Simulation summary

With PBEsol, we obtain for ZrFe6Ge6 (P6/mmm, no. 191) (remark: not the ground state) a unit-cell parameter a of 4.960 angstrom, a unit cell dimension c of 7.935 angstrom, a ρ_calc of 8.467 g/cm^3, a ⟨d_NN⟩ of 2.476 angstrom and a closest atom–atom distance of 2.443 angstrom. As measured, it has a = 5.041, c = 8.027 Å (diffraction).
With HSE06+D3, we obtain for AlSF (P3m1, no. 156) a unit-cell parameter a of 3.606 angstrom, a unit cell dimension c of 5.133 angstrom, a ρ_calc of 2.241 g/cm^3, a ⟨d_NN⟩ of 1.859 angstrom and an average distance from Al to the nearest atom of 1.653 angstrom.
With r²SCAN, we obtain for sodium permanganate (P2_1/c, no. 14) a unit-cell parameter a of 5.679 angstrom, a cell length b of 8.354 angstrom and a unit cell dimension c of 8.907 angstrom. As measured, it has a = 5.73 Å (single crystal, single-crystal X-ray diffraction, on the paper's own axes).
Calculations on copper germanium sulfide (Fdd2, no. 43) with r²SCAN yield a unit-cell parameter a of 7.462 angstrom, a cell length b of 22.41 angstrom and a unit cell dimension c of 10.48 angstrom.
With PBEsol, we obtain for LiCu3MnSe4 (P-43m, no. 215) a unit-cell parameter a of 5.595 angstrom.
Calculations on CaZnGe (P6_3/mmc, no. 194) with r²SCAN yield a unit-cell parameter a of 4.257 angstrom and a unit cell dimension c of 8.263 angstrom.
With r²SCAN, we obtain for chalcopyrite CuBS2 a unit-cell parameter a of 4.989 angstrom and a unit cell dimension c of 9.031 angstrom. In experiments on it, a = 5.044, c = 8.947 Å (powder X-ray diffraction).
With PBEsol, we obtain for Ni-site Zn in MnFeNi2 (P4/mmm, no. 123) (1 out of 16) a unit-cell parameter a of 3.490 angstrom, a unit cell dimension c of 3.577 angstrom, a ⟨d⟩ from the doped site to its 12 NNs of 2.520 angstrom and a relative change in mean atomic volume of 0.737 %.
Calculations on As-site Sb in Al2PAs (R-3m, no. 166) (doped with 25% antimony) with r²SCAN yield a unit-cell parameter a of 3.649 angstrom, a unit cell dimension c of 37.08 angstrom, a ⟨d⟩ from the doped site to its 6 NNs of 2.944 angstrom and a relative change in mean atomic volume of 4.107 %.
With PBEsol, we obtain for I-site Te in a sheet of InPbClI2 (doped with 25% tellurium) a unit-cell parameter a of 4.478 angstrom, a cell length b of 11.33 angstrom, a distance between the outermost atomic planes of 5.338 angstrom, a ⟨d⟩ from the doped site to its 3 NNs of 3.031 angstrom and a relative change in area per atom of 3.031 %.
With r²SCAN, we obtain for V substituting for Al (next to 6 Al and 6 Co) in Co2Al5 (P63/mmc) (1 in 20) a unit-cell parameter a of 7.610 angstrom, a unit cell dimension c of 7.521 angstrom, a ⟨d⟩ from the doped site to its 12 NNs of 2.540 angstrom and a relative change in mean atomic volume of -0.048 %.
With HSE06, we obtain for In substituting for Sc in CsScS2 (P63/mmc) (1 in 8) a unit-cell parameter a of 3.890 angstrom, a unit cell dimension c of 15.84 angstrom, a ⟨d⟩ from the doped site to its 6 NNs of 2.666 angstrom and a relative change in mean atomic volume of 0.640 %.
Calculations on Mo-site vanadium in MoNi2Si3 (Pmc2_1, no. 26) (1 out of 4) with r²SCAN yield a unit-cell parameter a of 3.426 angstrom, a cell length b of 8.609 angstrom, a unit cell dimension c of 5.158 angstrom, a ⟨d⟩ from the doped site to its 10 NNs of 2.577 angstrom and a relative change in mean atomic volume of -0.795 %.
Calculations on Al-site Ge in copper(I) tetrabromoaluminate (P-42c, no. 112) (1 out of 4) with r²SCAN yield a unit-cell parameter a of 5.747 angstrom, a unit cell dimension c of 10.73 angstrom, a ⟨d⟩ from the doped site to its 4 NNs of 2.529 angstrom and a relative change in mean atomic volume of 1.038 %.
With r²SCAN, we obtain for Ra2LaOsO6 (Fm-3m, no. 225) (remark: not the ground state) a unit-cell parameter a of 8.675 angstrom.
With r²SCAN, we obtain for ZrRhGa (P-62m, no. 189) (remark: doubtful: the cell's symmetry or starting geometry may have kept it from a lower structure) a unit-cell parameter a of 7.255 angstrom and a unit cell dimension c of 3.330 angstrom. In experiments on it, a = 7.214, c = 3.367 Å (X-ray diffraction).
Calculations on Se-site As (site 4 of 5) in CdHg3ZnSe5 (Imm2, no. 44) (1 out of 15) with r²SCAN yield a unit-cell parameter a of 4.244 angstrom, a cell length b of 4.251 angstrom, a unit cell dimension c of 30.84 angstrom, a ⟨d⟩ from the doped site to its 4 NNs of 2.571 angstrom and a relative change in mean atomic volume of -0.350 %.
Calculations on C-site B (next to 3 Mo and 1 Ta) in TaMoSiC3 (P3m1, no. 156) (1 out of 12) with r²SCAN yield a unit-cell parameter a of 3.194 angstrom, a unit cell dimension c of 8.473 angstrom, a ⟨d⟩ from the doped site to its 4 NNs of 2.133 angstrom and a relative change in mean atomic volume of 0.694 %.
With r²SCAN, we obtain for Ca-site Ba in K2NiF4-type dicalcium silicate (I4/mmm, no. 139) (1 out of 10) a unit-cell parameter a of 3.598 angstrom, a unit cell dimension c of 11.82 angstrom, a ⟨d⟩ from the doped site to its 9 NNs of 2.609 angstrom and a relative change in mean atomic volume of 3.388 %.
Calculations on I-site S in Cs5Br3I2 (C2/m, no. 12) (1 out of 6) with HSE06 yield a unit-cell parameter a of 19.04 angstrom, a cell length b of 5.141 angstrom, a unit cell dimension c of 13.66 angstrom, a ⟨d⟩ from the doped site to its 7 NNs of 3.931 angstrom and a relative change in mean atomic volume of -1.476 %.
With r²SCAN, we obtain for zeta-Cu10Sn3 (P6_3/m, no. 176) a unit-cell parameter a of 7.273 angstrom and a unit cell dimension c of 7.865 angstrom. When it is measured, a = 7.33, c = 7.864 Å.
With r²SCAN, we obtain for CaYCuSTe2 (Cmcm) a unit-cell parameter a of 4.143 angstrom, a cell length b of 14.00 angstrom and a unit cell dimension c of 10.44 angstrom.
With r²SCAN, we obtain for W-site Fe (next to 4 V and 4 W) in NbVW2 (F-43m, no. 216) (doped with 25% iron) a unit-cell parameter a of 6.213 angstrom, a ⟨d⟩ from the doped site to its 8 NNs of 2.674 angstrom and a relative change in mean atomic volume of -4.444 %.
Calculations on Ag2HgGeSSe3 (Cm, no. 8) with r²SCAN yield a unit-cell parameter a of 8.241 angstrom, a cell length b of 8.306 angstrom and a unit cell dimension c of 7.236 angstrom.
Calculations on YWN3 (R3c, no. 161) with r²SCAN yield a unit-cell parameter a of 5.544 angstrom and a unit cell dimension c of 13.78 angstrom.
With r²SCAN, we obtain for BaNiO2 (Cmcm) a unit-cell parameter a of 5.707 angstrom, a cell length b of 9.254 angstrom and a unit cell dimension c of 4.750 angstrom. In the lab, BaNiO2 (Cmcm) shows a = 5.735, b = 9.19, c = 4.755 Å (diffraction, on the paper's own axes).
Calculations on BaSr2CaSb2O (I4mm, no. 107) with r²SCAN yield a unit-cell parameter a of 4.987 angstrom, a unit cell dimension c of 17.69 angstrom, a ρ_calc of 4.622 g/cm^3, a ⟨d_NN⟩ of 2.832 angstrom and a closest atom–atom distance of 2.325 angstrom.
Calculations on Ni-site Pd in HfNi4Au (F-43m, no. 216) (1 out of 16) with r²SCAN yield a unit-cell parameter a of 6.790 angstrom, a ⟨d⟩ from the doped site to its 6 NNs of 2.466 angstrom and a relative change in mean atomic volume of 1.798 %.
With r²SCAN, we obtain for C-site P (next to 6 Ta) in Zr2Ta2MoC5 (C2/m, no. 12) (1 out of 15) a unit-cell parameter a of 5.630 angstrom, a cell length b of 3.251 angstrom, a unit cell dimension c of 13.26 angstrom, a ⟨d⟩ from the doped site to its 6 NNs of 2.463 angstrom and a relative change in mean atomic volume of 3.455 %.
Calculations on O-site H in corundum-type gallium(III) oxide (1 out of 24) with r²SCAN yield a unit-cell parameter a of 5.015 angstrom, a unit cell dimension c of 13.50 angstrom, a ⟨d⟩ from the doped site to its 4 NNs of 2.133 angstrom and a relative change in mean atomic volume of 1.474 %.
With r²SCAN, we obtain for P-site Se in SrMgPd5P2 (P4/mmm, no. 123) (1 out of 8) a unit-cell parameter a of 4.187 angstrom, a unit cell dimension c of 8.568 angstrom, a ⟨d⟩ from the doped site to its 5 NNs of 2.624 angstrom and a relative change in mean atomic volume of 2.259 %.
Calculations on Ga-site Mo in chalcopyrite copper gallium diselenide (doped with 25% molybdenum) with r²SCAN yield a unit-cell parameter a of 5.604 angstrom, a unit cell dimension c of 11.22 angstrom, a ⟨d⟩ from the doped site to its 4 NNs of 2.445 angstrom and a relative change in mean atomic volume of 0.812 %.